DFT results

At the BLYP level, Ca3BeN2O (P4/mmm) shows a conduction-band effective mass of 0.36 m_0.

According to DFT-PBEsol, cubic LiTiPdAl (F-43m) has a directionally averaged hole effective mass (harmonic mean) of 1.182 m_0, a polycrystalline shear modulus in the Voigt-Reuss-Hill approximation of 77.41 GPa, a Young's modulus (Voigt–Reuss–Hill average) of 192.8 GPa, an elastic stiffness c11 of 184.5 GPa and an elastic stiffness c12 of 97.05 GPa.

According to DFT-r2SCAN, trigonal In2AlN3 (P-3m1) (+2.4% biaxial strain in the (0001) plane, other dimensions held) has a ΔE vs. the undeformed cell of 19.23 meV/atom and an avg. in-plane stress (+ = tension) of 11.28 GPa.

At the DFT-PBEsol level, tetragonal SrGaSn3 (I4mm) shows an intraband plasma frequency ω_p (isotropic average) of 6.172 eV, an in-plane Drude plasma frequency of 7.367 eV, an intraband plasma energy for polarisation parallel to the c axis of 2.391 eV, a direction-averaged ρλ of 13.86 10⁻¹⁶ Ω m², an ab-plane ρ × λ of 10.11 10⁻¹⁶ Ω m² and a c-axis resistivity–mean free path product of 53.84 10⁻¹⁶ Ω m².

According to SevenNet-l3i5 (machine-learned potential), orthorhombic K2SrCdBiSb (I212121) (remark: without LO-TO splitting) has a top zone-centre optical mode of 135 1/cm.

At the PET-MAD-S 1.6 (machine-learned potential) level, rhombohedral ordered MgS0.5Te0.5 (R3m) shows a softest optical mode frequency at q = 0 (negative if unstable) of 33.39 1/cm.

According to SevenNet-l3i5 (machine-learned potential), tetragonal Sr2LaNbO6 (I4/m) has a relative energy vs. the R-3 polymorph of 29.32 meV/atom.

According to DFT-PBEsol, tetragonal Li2MgCdP2 (P-4m2) has a computed lowest direct bandgap of 1.443 eV.

According to DFT-HSE06, rhombohedral Hf2Mo3Pt (R-3m) (on the lattice of Hf2Ta3Pt) has a computed bandgap energy of 0.00 eV.

According to HSE06+D3, rhombohedral HfS2 (R-3m) (at 1 GPa) has a computed bandgap energy of 1.67 eV. Experiment gives HfS2 (CdI2-type layered hexagonal, P-3m1) at ambient pressure a band gap of 2.01 eV (single crystal, 300 K, optical absorption).

According to DFT-r2SCAN, monoclinic SnSi2Ge3 (Cm) (+2% biaxial strain in the (001) plane) has a cell volume per atom of 24.2 A^3/atom.

At the N12-SX level, monoclinic In2TaNbO8 (P2) (+0.75% biaxial strain in the (010) plane) shows a computed bandgap energy of 5.08 eV.